LAK gives Al$_2$O$_6$SrZr (I$\bar{4}$2m) (remark: doubtful: it includes the strain energy of another functional's geometry) a formation energy per atom of -3.33 eV per atom.
rev-vdW-DF2 predicts that MnTiSe2Br2 (Pmm2) has a formation energy per atom of -0.98 eV per atom.
SCAN gives Nb$_2$S$_5$ (I4/mmm) (remark: doubtful: it includes the strain energy of another functional's geometry) a formation energy per atom of -0.59 eV per atom.
r²SCAN gives silicon dioxide (SiO$_2$) (I4$_1$/amd) a formation energy per atom of -2.81 eV per atom. Experiment gives SiO2 (P3221) a formation enthalpy of -910.6 kJ/mol, or -3.146 eV/atom (298.15 K, CODATA key value).
LAK gives SiSn (P6$_3$mc) a formation energy per atom of 0.20 eV per atom.
LDA gives SSeW (R3m) a formation energy per atom of -0.81 eV per atom.
LDA predicts that Hg3Se2Te (P3m1) (remark: doubtful: it includes the strain energy of another functional's geometry) has a formation energy per atom of -0.17 eV per atom.
PET-OMAD-S (machine-learned potential) predicts that AsCu$_3$NNa$_3$ (Pmmm) has a formation energy per atom of 0.33 eV per atom.